First-principles data

## Pd5Si (C2/m), (11-1) surface
r2SCAN meta-GGA results
surface energy: 1.5 J/m2

## InSiS3 (P-31m)
HSE06+D3 results
formation energy: -0.7 eV/atom

## ZrZn11 (I41/amd)
r2SCAN meta-GGA results
shear modulus: 44 GPa
Young's modulus: 115 GPa

## Ti3GaAl2 (P-3m1), (21-32) surface
r2SCAN meta-GGA results
work function: 3.9 eV

## Mg8In (I4/mmm), (411) surface
r2SCAN meta-GGA results
remark: perhaps lowered by a distortion
surface energy: 0.7 J/m2

## Sc2In2S (R-3m), (10-14) surface
RPBE results
adsorption energy of N by RPBE: -0.93 eV

## TbH2Br (R-3m)
HSE06 hybrid DFT results
remark: 4f levels left out
theoretical least direct gap: 2.69 eV

## ScNi2 (Fd-3m), (210) surface, spin polarization neglected
r2SCAN meta-GGA results
surface energy: 2.1 J/m2

## ilmenite MgTiO3
DD-RSH-CAM results
theoretical excess of the least direct gap over the band gap by DD-RSH-CAM: 0.02 eV

## SrMg8Ag4 (I4/mmm)
r2SCAN meta-GGA results
adsorption energy of H by r2SCAN: -0.563 eV
adsorption energy of CO by r2SCAN: -1.37 eV
adsorption energy of H less that of CO by r2SCAN: 0.81 eV

## VOBr (Pmmn)
r²SCAN+U+rVV10 results
net magnetic moment: 0.0 μB/atom

## MgRuGe (Pnma), (101) surface
r²SCAN+rVV10 results
work function: 3.9 eV

## Ca3Cu12PdSn16O48 (Fmm2)
HSE06 hybrid DFT results
remark: the magnetic order is undecided
net magnetic moment: 0.1 μB/atom

## CeCo4B (P6/mmm), (10-12) surface
r2SCAN meta-GGA results
work function: 3.9 eV

## Y2Ir2Al (Immm)
GGA-PBEsol results
net magnetic moment: 0.0 μB/atom

## tetragonal In2S3
r2SCAN meta-GGA results
binding energy of a hydrogen-like donor: 18.0 meV
orbital radius of a hydrogen-like donor: 31.7 Å
static permittivity that screens a point charge: 12.6

## Mg3ZnS4 (Pmn21)
G0W0 with spin-orbit coupling results
theoretical band gap: 5.0 eV

## BiIn17Al6O36 (P1)
HSE06 hybrid DFT results
theoretical band gap with spin-orbit coupling: 2.34 eV

## Cu15Cd8TiSn8Te16S16 (P1), (01-1) surface
r²SCAN+rVV10 results
surface energy: 0.5 J/m2

## BaMg2Sb2 (P-3m1)
r²SCAN+rVV10 results
volume: 32 Å³/atom
observed: volume = 31.92 Å³/atom (diffraction)

## TlNdSe2 (R-3m)
HSE06 hybrid DFT results
density: 6.76 g/cm³
energy above competing phases: -30 meV/atom

## K2SrTh2Mo6O24 (P-1), Ag substitutional on Sr (Ag_Sr)
the study of a defect (r²SCAN, against HSE06's band edges) results
defect's formation energy in mid-gap, under the growth that favours it: 0.66 eV

## Rh2MnSb (I4/mmm)
r2SCAN meta-GGA results
net magnetic moment: 1.1 μB/atom

## UAl2Ge (P4/mmm), (111) surface, slab: large
r2SCAN meta-GGA results
adsorption energy of F by r2SCAN: -1.957 eV